Computed values

Task: estimate the revPBE+D3 result for MnP-type palladium monogermanide.
Answer: average volume per atom 15.6 Å^3/atom
As measured, it has a volume of 15.75 Å³/atom (diffraction).

Q: What does DFT (PBEsol) give for Cu3SbSe4 (I-42m)?
A: The average volume per atom is 22.1 Å^3/atom.
Experimentally, it has a volume of 22.59 Å³/atom (diffraction).

Q: What does AM05 give for monoclinic potassium chlorate (P2_1/m)?
A: The average volume per atom is 18.7 Å^3/atom.
Experiment gives it a volume of 17.05 Å³/atom (diffraction).

Q: What does PBE+D3 give for GdCd4O(BO3)3 (Cm)?
A: The average volume per atom is 12.2 Å^3/atom.
Experiment gives it a volume of 12.04 Å³/atom (293 K, diffraction).

Q: What does revPBE+D3 give for Ba3Tb2P4S16 (Pbcn)?
A: The average volume per atom is 23.9 Å^3/atom.
As measured, it has a volume of 24.74 Å³/atom (293 K, diffraction).

Q: What does r2SCAN0 give for MnPd (Pm-3m)?
A: The average volume per atom is 15.2 Å^3/atom.
Experimentally, it has a volume of 15.63 Å³/atom (diffraction).

Q: What does MS2 give for cubic antimony trioxide?
A: The average volume per atom is 17.6 Å^3/atom.
When it is measured, the volume is 17.34 Å³/atom (diffraction).

Task: estimate the PBE+D3 result for La2ZrS5 (Pnma).
Answer: average volume per atom 21.3 Å^3/atom
In experiments on La2ZrS5 (Pnma), the volume is 21.71 Å³/atom (100 K, diffraction).

Task: estimate the DFT (PBEsol) result for Cs2ZnGe3Te8 (P2_12_12_1).
Answer: average volume per atom 34.8 Å^3/atom
Measurements on Cs2ZnGe3Te8 (P212121) find a volume of 35.86 Å³/atom (293 K, diffraction).

Q: What does r2SCANh give for InF3 (R-3c)?
A: The average volume per atom is 14.9 Å^3/atom.
In the lab, it shows a volume of 15.19 Å³/atom (diffraction).

Q: What does DFT (PBEsol) give for Nb5Ge3 (I4/mcm)?
A: The average volume per atom is 16.3 Å^3/atom.

Q: What does rev-vdW-DF2 give for AlH3 (R-3c)?
A: The average volume per atom is 8.4 Å^3/atom.
In experiments on AlH3 (Pnnm), the volume is 9.52 Å³/atom (293 K, diffraction).